First-principles data

According to r²SCAN, ZnCuP in P-62m has a DOS near E_F (about ±0.2 eV) of 0.270 states/eV per atom.

According to HSE, NiAu₅ intermetallic in Cmmm has a DOS near E_F (about ±0.2 eV) of 0.285 states/eV per atom.

At the GGA-PBEsol level, the zirconium phosphide Zr₃P₄ in R-3m shows a DOS near E_F (about ±0.2 eV) of 0.462 states/eV per atom.

At the GGA-PBEsol level, hcp Al in P6₃/mmc (ε_[0001] = -1.6%, uniaxial) shows a DOS near E_F (about ±0.2 eV) of 0.409 states/eV per atom, an avg. Fermi velocity v_F of 14.99 10⁵ m/s and a uniaxial stress (+ tensile, − compressive) of -2.064 GPa.

At the vdW-DF3-opt2 level, BInPSb in R3m shows a DOS near E_F (about ±0.2 eV) of 0.237 states/eV per atom.

At the r²SCAN level, rock-salt GaTe in Fm-3m (+6.75% [001]/[110] shear strain) shows a DOS near E_F (about ±0.2 eV) of 0.404 states/eV per atom, an avg. Fermi velocity v_F of 10.89 10⁵ m/s and a σ_shear of 1.805 GPa.

According to r²SCAN, CsCl-type FeSi has a DOS near E_F (about ±0.2 eV) of 0.326 states/eV per atom, an avg. Fermi velocity v_F of 1.711 10⁵ m/s, a Voigt–Reuss–Hill shear modulus of 130.7 GPa, a VRH Young's modulus of 337.7 GPa, an elastic stiffness coefficient c11 of 495.3 GPa and an elastic stiffness coefficient c12 of 157.5 GPa. As measured, FeSi (P213) has a shear modulus of 116.5 GPa (ultrasonic interferometry with synchrotron X-rays) and a Young's modulus of 312 GPa (polycrystal, 273 K, flexural resonance).

At the LDA level, Zr₂AuAg intermetallic in I4/mmm (in the unit cell of Zr₂AuZn) shows a DOS near E_F (about ±0.2 eV) of 0.931 states/eV per atom and an avg. Fermi velocity v_F of 5.459 10⁵ m/s.

At the r²SCAN level, Al2BiSbTe4 in P2/m shows a DOS near E_F (about ±0.2 eV) of 0.441 states/eV per atom.

According to mBEEF, MoS₃TeTi in P3m1 has a DOS near E_F (about ±0.2 eV) of 0.398 states/eV per atom and a largest local magnetic moment (spin contribution) of 0.091 Bohr magnetons.

At the HSE level, Pt₂RhZn intermetallic in Pmm2 shows a DOS near E_F (about ±0.2 eV) of 0.778 states/eV per atom and an avg. Fermi velocity v_F of 3.866 10⁵ m/s.

According to GGA-PBEsol, Ti₂Ru₃RhAl₂ intermetallic in P4/mmm has a DOS near E_F (about ±0.2 eV) of 0.308 states/eV per atom, a Voigt–Reuss–Hill shear modulus of 114.5 GPa, a VRH Young's modulus of 293.7 GPa, an elastic stiffness coefficient c11 of 411.9 GPa, an elastic stiffness coefficient c12 of 130.2 GPa and an elastic stiffness coefficient c13 of 131.8 GPa.

At the r²SCAN level, LaNiAuGa intermetallic in R3m shows a DOS near E_F (about ±0.2 eV) of 0.590 states/eV per atom and an avg. Fermi velocity v_F of 4.767 10⁵ m/s.

At the r²SCAN level, BaAu₂Ga₂ intermetallic in I4/mmm shows a DOS near E_F (about ±0.2 eV) of 0.532 states/eV per atom.

According to SCAN+rVV10, SnIn2Se4 in R-3m has a DOS near E_F (about ±0.2 eV) of 0.069 states/eV per atom.

According to HSE, V4Ni in C2/m (+3% biaxial strain in the (001) plane, other dimensions held) has a DOS near E_F (about ±0.2 eV) of 0.647 states/eV per atom, an energy relative to the unstrained structure of 30.49 meV per atom and an average in-plane stress (σ_xx + σ_yy)/2 (tensile > 0) of 12.40 GPa.

According to HSE12s, 1T-TiSe2 in P-3m1 (-2.4% uniaxial strain along [1-100]) has a DOS near E_F (about ±0.2 eV) of 0.116 states/eV per atom.

According to LAK, Zr3ON in R32 has a DOS near E_F (about ±0.2 eV) of 0.397 states/eV per atom.

At the r²SCAN+SOC level, Zr2CuGe in P4/mmm shows a DOS near E_F (about ±0.2 eV) of 0.711 states/eV per atom.

According to HSE, La₂Zn₃Al intermetallic in Cm has a DOS near E_F (about ±0.2 eV) of 0.552 states/eV per atom.

According to LDA, In2CoNiSb2 in R3m (-0.5% biaxial strain in the (10-10) plane) has a DOS near E_F (about ±0.2 eV) of 0.390 states/eV per atom.

At the GGA-PBEsol level, Ta₄Au intermetallic in I4/m (biaxially strained by +1% in the (110) plane) shows a DOS near E_F (about ±0.2 eV) of 0.865 states/eV per atom, an energy relative to the unstrained structure of 2.942 meV per atom and an average in-plane stress (σ_xx + σ_yy)/2 (tensile > 0) of 2.627 GPa.

According to GGA-PBEsol, primitive-mixed CuAu Cu₂S₄SnZn (biaxially strained by -3.6% in the (001) plane) has a DOS near E_F (about ±0.2 eV) of 0.063 states/eV per atom, an energy relative to the unstrained structure of 14.66 meV per atom and an average in-plane stress (σ_xx + σ_yy)/2 (tensile > 0) of -3.447 GPa.

According to MS1, BaGeN₂ in P4/nmm has a DOS near E_F (about ±0.2 eV) of 0.264 states/eV per atom.

At the GGA-PBEsol level, ordered Sr₀.₅Ca₀.₅AuGa in P-3m1 (ε_[1-100] = -0.75%, uniaxial) shows a DOS near E_F (about ±0.2 eV) of 0.544 states/eV per atom, an energy relative to the unstrained structure of 0.528 meV per atom and a uniaxial stress (+ tensile, − compressive) of -0.831 GPa.

At the r²SCAN level, the hafnium niobium germanide HfNbGe₂ in Imm2 shows a DOS near E_F (about ±0.2 eV) of 0.759 states/eV per atom, an avg. Fermi velocity v_F of 2.527 10⁵ m/s, a Drude ħω_p (rms average over x, y and z) of 3.052 eV and an orientation-averaged ρλ product of 21.23 10⁻¹⁶ Ω m².

According to GGA-PBEsol, WRh in Pmma (-1.2% biaxial strain in the (010) plane) has a DOS near E_F (about ±0.2 eV) of 0.685 states/eV per atom, an avg. Fermi velocity v_F of 5.405 10⁵ m/s and an average in-plane stress (σ_xx + σ_yy)/2 (tensile > 0) of -8.515 GPa.

According to rev-vdW-DF2, CaPdN in P4/mmm has a DOS near E_F (about ±0.2 eV) of 0.531 states/eV per atom and an avg. Fermi velocity v_F of 4.778 10⁵ m/s.

According to vdW-DF, HgP2 in P63/mmc (at 8 GPa) (remark: doubtful: it relaxed to a cell whose proportions differ from the given one's by over 8%) has a DOS near E_F (about ±0.2 eV) of 0.219 states/eV per atom.

At the r²SCAN+SOC level, PdAgSn₄ intermetallic in P4/mmm shows a DOS near E_F (about ±0.2 eV) of 0.397 states/eV per atom.

According to optPBE-vdW, C₂GeMgMo₄ in P-6m2 has a DOS near E_F (about ±0.2 eV) of 0.531 states/eV per atom.

At the HSE level, Ag2ScPd2 in C2/m shows a DOS near E_F (about ±0.2 eV) of 0.348 states/eV per atom.